Simulation summary

DFT (PBE) predicts that cubic Bi$_4$Si$_3$O$_{12}$ in I$\bar{4}$3d, #220 has a bulk modulus of 54 GPa.

revPBE gives chalcopyrite ZnGeAs$_2$ a bulk modulus of 55 GPa.

LAK predicts that HoMnO3 in P63cm has a bulk modulus of 167 GPa.

HSEsol predicts that 211 MAX phase V$_2$AlC has a bulk modulus of 205 GPa. As measured, it has a bulk modulus of 152 GPa (polycrystal, ultrasonic speeds of sound).